Calculated properties

Crystal; Space group; System; Theory; Remark; Result; observed
yttrium titanium tantalum oxide YTi2TaO8; I-4m2; -; MACE-MPA-0 (machine-learned potential); -; volume 12.7 Å³ per atom; -
ordered Sn0.2Si0.8C; P3m1; uniaxial strain ε = +1.5% along [11-20]; rSCAN; -; computed smallest direct gap 2.910 eV; -
HfCrN2; P-6m2; -; DFT-LDA; -; "density of states within about 0.2 eV of the Fermi level 0.502 states/eV per atom; spin polarisation near the Fermi level 33.48 %; largest spin moment on one atom 1.810 μB"; -
LiCaAlF6 (LiCAF); -; (0001) biaxial strain, ε = +1%; PET-OMAD-S (machine-learned potential); -; "energy relative to the unstrained cell 0.764 meV/atom; mean in-plane stress, positive in tension 1.048 GPa"; -
magnesium zinc selenide MgZn5Se6; Cm; -; GGA-PBE; -; "density 4.718 g/cm³; mean distance to the nearest neighbour 2.491 Å; lattice constant a 15.15 Å; lattice constant b 4.083 Å; lattice constant c 9.746 Å; β of the conventional cell 105.6 °"; -
HfZrTi2Si8; Cm; +1% biaxial strain in the (001) plane; PET-OMAD-S (machine-learned potential); -; volume 15.2 Å³ per atom; -
PbSbAsO6; P312; (0001) biaxial strain, ε = +1%; WC; -; "energy relative to the unstrained cell 2.403 meV/atom; mean in-plane stress, positive in tension 2.728 GPa"; -
intermetallic Zr3Sc; Pm-3m; -; revPBE; -; formation energy 0.03 eV per atom; -
Ga6Sb5Bi; P-4m2; -; GGA-PBEsol; -; computed band gap 0.00 eV; -
CrNbO4; I-4m2; +2% biaxial strain in the (001) plane; r²SCAN; -; "lattice constant a 3.977 Å; lattice constant c 9.288 Å; density 4.722 g/cm³; mean distance to the nearest neighbour 1.977 Å; shortest distance from Cr to its first shell of neighbours 1.996 Å; longest distance from Cr to its first shell of neighbours 2.022 Å"; -
Ta2Si4C5Ge; P3m1; -; GGA-PBEsol; -; density of states within about 0.4 eV of the Fermi level 0.282 states/eV per atom; -
intermetallic MnCoNi2; Pmm2; -; AM05; -; net magnetic moment 1.17 μB per atom; -
tungsten nitride WN2; P-6m2; uniaxial strain ε = +1% along [1-100]; r²SCAN; -; volume 9.6 Å³ per atom; unstrained WN2 (R-3m): volume = 13.18 Å³/atom (diffraction)
honeycomb Na2IrO3; -; -; rSCAN; doubtful: it includes the strain energy of another functional's geometry; formation energy -1.41 eV per atom; -
copper indium tungsten oxide CuInW2O8; P2; uniaxial strain ε = -1% along [001]; GGA-PBE; doubtful; mean electron effective mass 1.80 electron masses; -
HfSnGe2O8; Cmmm; -; GGA-PBE; doubtful: it includes the strain energy of another functional's geometry; formation energy -1.99 eV per atom; -
ordered SnSe0.25Te0.75; C2/m; -; r²SCAN; -; volume 31.0 Å³ per atom; -
ordered GaP0.75As0.25; Amm2; uniaxial strain ε = +1.5% along [100]; GGA-PBEsol; without LO-TO splitting; highest zone-center phonon frequency 354 cm⁻¹; -
Ga3P2Bi; I-4m2; -; GGA-PBE; -; "elastic constant C44 33.52 GPa; Poisson's ratio (Hill average) 0.268; longitudinal speed of sound in a polycrystal 4.275 km/s; transverse speed of sound in a polycrystal 2.407 km/s; elastic Debye temperature 274.3 K"; -
intermetallic Ni2MgSn; Fm-3m; -; GGA-PBEsol; -; "elastic constant C44 88.47 GPa; Poisson's ratio (Hill average) 0.319; longitudinal speed of sound in a polycrystal 5.117 km/s; transverse speed of sound in a polycrystal 2.638 km/s; elastic Debye temperature 363.7 K"; -
GeSn9; R3m; -; GFN1-xTB (tight binding); -; "shear modulus (Hill average) 18.22 GPa; Young's modulus (Hill average) 49.56 GPa; elastic constant C11 86.54 GPa; elastic constant C12 46.24 GPa; elastic constant C13 44.48 GPa; elastic constant C33 88.57 GPa"; -
ZnSiN2; R3m; -; HSE06@PBE; -; computed smallest direct gap 2.182 eV; -
GaSBr; Pmmn; -; r²SCAN; -; computed band gap 1.77 eV; -
intermetallic Nb2WMo2; I4/mmm; uniaxial strain ε = -1.5% along [100]; GGA-PBE; -; "density of states within about 0.2 eV of the Fermi level 0.536 states/eV per atom; energy relative to the unstrained cell 4.020 meV/atom; uniaxial stress, positive in tension -5.133 GPa"; -